Computed values

When the (11-20) surface plane of ordered Mg$_{0.5}$Zn$_{0.5}$Se [P3m1, #156] (8.2 Å film) is calculated with HSE06@PBE, the calculated E$_g$ is 3.4 eV.
When B2 AgZn is calculated with DFT-r2SCAN, the lattice parameter a is 3.142 Å, the mass density is 9.274 g cm⁻³, the mean distance to the closest neighbouring atom is 2.721 Å and the mean interatomic distance between zinc and its 8 nearest neighbouring atoms is 2.721 Å. When AgZn (Pm-3m) is measured, a = 3.156 Å (CsCl type).
We ran rev-vdW-DF2 on a sheet of GeSb2Se4 [R3m] (1 layer) (remark: doubtful) and found that its IP is 5.0 eV.
When monoclinic Li$_2$ZrO$_3$ [C2/c, #15] is calculated with HSE06@PBE, the calculated E$_g$ is 5.8 eV. In experiments on it, the smallest direct gap is 5.5 eV (powder, UV-vis diffuse reflectance).
We ran HSEsol on Ti$_\text{Sn}$ in SnS$_2$ [I4$_1$/amd, #141] (1 in 8) and found that its calculated largest energy gap near the Fermi level is 1.431 eV and its calculated occupied-unoccupied gap is 1.431 eV. When undoped SnS2 (CdI2 type, P-3m1) is measured, the band gap is 2.21 eV (single crystal, 300 K, indirect, allowed transitions, optical absorption).
We ran DFT-r2SCAN on ferroelectric LiTaO$_3$ and found that its static relative permittivity is 38. In the lab, it shows a static permittivity of 46 (real part, pyroelectric detector material).
We ran DFT-PBE on the (100) surface plane of ordered Ge$_{0.5}$Si$_{0.5}$O$_2$ [Pmn2$_1$, #31] (4.2 Å film) (remark: doubtful: it includes the strain energy of another functional's geometry) and found that its γ$_{surf}$ is 2.0 J/m^2.
We ran PBE+D3(BJ) on a thin (001)-oriented layer of Cu (about 11 Å thick, with Au for the outermost Cu) and found that its N(E) within ~0.2 eV of E$_F$ is 0.295 states/eV per atom.
When Hf$_3$Fe$_3$PbGe$_2$ [P-62m, #189] is calculated with MS2 (remark: doubtful: it includes the strain energy of another functional's geometry), the ΔH$_{mix}$ relative to HfFeGe (P-62m) and HfFePb (P-62m) is 48.26 meV/atom.
When Ba substituting for La (next to 16 Al) in La2CuAl7 [P4mm] (25% Ba) is calculated with rVV10, the N(E) within ~0.4 eV of E$_F$ is 0.334 states/eV per atom.
When Pb$_\text{Sn}$ in ordered Si$_{0.5}$Ge$_{0.375}$Sn$_{0.125}$ [P3m1, #156] (1 in 4) is calculated with GFN1-xTB (tight binding), the N(E) within ~0.4 eV of E$_F$ is 0.166 states/eV per atom.
When Al$_\text{In}^{0}$ (site 2 of 4) in ordered In$_{0.8}$Al$_{0.2}$P$_{0.2}$As$_{0.8}$ [Cm, #8] (30-atom cell) is calculated with HSE06@PBE, the calculated largest energy gap near the Fermi level is 0.841 eV and the calculated occupied-unoccupied gap is 0.841 eV.